Computed values

According to DFT-LDA, TiSe$_{3}$ (titanium triselenide) (space group P2$_{1}$/m, no. 11) has a density of states within about 0.4 eV of the Fermi level of 0.199 states/eV per atom.
At the SOGGA11 level, the Sb$_\text{Sn}$ defect in Ti$_{2}$ZnSn (space group P4/mmm, no. 123) (1 out of 8) shows a substitution energy of -0.03 eV.
At the HSE06 hybrid DFT level, the (0 0 1) face of MgPb$_{2}$S$_{3}$ (space group Immm, no. 71) (d$_{slab}$ = 12.2 Å) shows a mean distance to the nearest neighbour of 2.685 Å, a distance between the film's outermost nuclei of 10.13 Å and a shortest distance between two atoms of 2.459 Å.
At the r2SCAN meta-GGA level, the Al$_\text{Ge}$ defect in Mo$_{2}$GeSi$_{3}$ (space group P4mm, no. 99) (1 out of 4) shows a density of states within about 0.4 eV of the Fermi level of 0.211 states/eV per atom.
At the r2SCAN meta-GGA level, a neutral Pt vacancy in Pt2CuAl (space group Pmmm) (32-atom cell) shows a mean outward shift of the defect site's first shell of neighbours of -0.051 Å and a largest shift of a host atom of 0.115 Å.
At the revTPSS level, the Br$_\text{Se}$ defect (site 2 of 4) in Ti$_{3}$Te$_{2}$Se$_{2}$ (space group Pm, no. 6) (25% Br doping) shows a density of states within about 0.4 eV of the Fermi level of 0.699 states/eV per atom.
According to r2SCAN meta-GGA, a neutral N vacancy (site 1 of 5) in InGa5N5Sb (space group P3m1) (36-atom cell) has a density of states within about 0.4 eV of the Fermi level of 0.088 states/eV per atom.
At the LAK level, Sn substituting for Sb in Pd2SbTe3 (space group P-3) (1 in 6) shows a density of states within about 0.4 eV of the Fermi level of 0.434 states/eV per atom.
At the r2SCAN meta-GGA level, Ba$_{3}$Ag$_{2}$Au$_{2}$In$_{2}$ (space group Cm, no. 8) shows a mean distance from Au to its 4 nearest neighbours of 3.008 Å and a mean distance from Ag to its 4 nearest neighbours of 3.008 Å.
According to DFT (PBEsol), Fe$_{5}$Si$_{2}$Ge (space group I4/mmm, no. 139) has an energy of mixing from Fe5Si3 and Fe5Ge3 in the Im-3m structure of 14.10 meV/atom.
At the r2SCAN+D3(BJ) level, a neutral O vacancy (site 1 of 3) in Na3InP2O8 (space group C2/m) (42-atom cell, from the pure elements) (remark: doubtful: it includes the strain energy of another functional's geometry) shows a formation energy of 4.87 eV.
According to r2SCAN meta-GGA, LiYF$_{4}$ (yttrium lithium fluoride) (space group I4$_{1}$/a, no. 88) has a volume of 11.9 Å³ per atom. In the lab, it shows a volume of 11.93 Å³/atom (diffraction).
According to PET-OMAD-S (machine-learned potential), the Va$_\text{S}^{0}$ defect (site 1 of 2) in Zr$_{2}$InS$_{4}$ (space group P2/m, no. 10) (supercell size: 28 atoms, reference: pure elements) has a formation energy of 3.52 eV.
At the rev-vdW-DF2 level, the (0 0 1) face of IrNi$_{2}$ (space group I4/mmm, no. 139) (d$_{slab}$ = 20.6 Å) (remark: doubtful: it includes the strain energy of another functional's geometry) shows a surface energy of 2.49 J/m².
At the PET-MAD-S 1.6 (machine-learned potential) level, the (11$\bar{2}$0) face of Ba$_{2}$ZnAl (space group R3m, no. 160) (d$_{slab}$ = 6.7 Å) shows a surface energy of 0.50 J/m².
At the PBEsol+DMFT level, the (1 0 1) face of Ti$_{4}$CoBi$_{2}$ (space group I4/mcm, no. 140) (d$_{slab}$ = 4.4 Å) shows a theoretical band gap of 0.00 eV.
According to r2SCAN+D3(BJ), a neutral Ti interstitial in TiMo3Se8 (space group P-6m2) (36-atom cell) (remark: doubtful: the cells may differ in a second way, such as a distortion that only some of them made, so their differences needn't come from the stated change) has a largest shift of a host atom of 1.462 Å.
At the HSE06 hybrid DFT level, Pb substituting for Tl in a sheet of CaTlI3 (1 in 6) shows a theoretical widest gap near the Fermi level of 2.160 eV, a theoretical gap between filled and empty levels of 1.647 eV, a net spin moment of the cell of 1 μB and a largest spin moment on one atom of 0.458 μB.
At the vdW-DF-C09 level, the (110) surface of LiScIrSb (space group F-43m) (6.8 Å film) (remark: doubtful: it includes the strain energy of another functional's geometry) shows a surface energy of 1.52 J/m².
According to DFT-LDA, NaLiH$_{2}$Se$_{2}$ (space group Pnn2, no. 34) has a mean electron effective mass of 0.35 electron masses.
According to r2SCAN meta-GGA, the (1 1 0) face of VAlO$_{3}$ (space group P2$_{1}$/m, no. 11) (d$_{slab}$ = 10.4 Å) (remark: not the ground state) has an electron affinity of 4.06 eV.
At the DFT (PBEsol) level, the (101) surface of Rb2TeBr4I2 (space group I4/m) (12.7 Å film) shows an ionization potential of 5.88 eV.
According to vdW-DF3-opt2, the (110) surface of Cd2SnO4 (space group Pbam) (9.7 Å film) (remark: doubtful: it includes the strain energy of another functional's geometry) has a surface energy of 1.30 J/m².
At the r2SCAN meta-GGA level, ZrCuGeAs (space group P4/nmm, no. 129) shows a volume of 16.6 Å³ per atom.
At the DFT (PBEsol) level, BiInO$_{3}$ (bismuth indate) (space group R3c, no. 161) shows a formation energy of -1.47 eV per atom.
At the DFT (PBEsol) level, the (1 1 0) face of Cs$_{2}$NaScH$_{6}$ (space group Fm$\bar{3}$m, no. 225) (d$_{slab}$ = 6.3 Å) shows an ionization potential of 4.63 eV.
According to HSE06 hybrid DFT, the (100) surface of TaCo5 (space group Cmmm) (3.6 Å film) has a density of states within about 0.2 eV of the Fermi level of 0.377 states/eV per atom and a largest spin moment on one atom of 2.269 μB.
At the DFT (PBEsol) level, the F$_\text{O}$ defect (next to 1 Ti) in Ba$_{3}$ZrTi$_{2}$O$_{9}$ (space group Amm2, no. 38) (1 out of 18) shows a theoretical widest gap near the Fermi level of 1.920 eV and a theoretical gap between filled and empty levels of 0.000 eV.
At the DFT (PBEsol) level, Ni$_{3}$Ag$_{3}$Sn$_{2}$ (space group R$\bar{3}$m, no. 166) shows a volume of 15.5 Å³ per atom.
According to DFT (PBEsol), P substituting for S in BiGaO2S (space group P4mm) (1 in 6) has a substitution energy of 2.49 eV.
According to PBEsol+DMFT, Li$_{2}$Cd$_{2}$Ti (space group P4/m, no. 83) has a theoretical band gap of 0.00 eV.
At the r2SCAN+rVV10+SOC level, the (10$\bar{1}$0) face of YAuSi (space group P$\bar{6}$2m, no. 189) (d$_{slab}$ = 12.0 Å) shows a work function of 2.98 eV.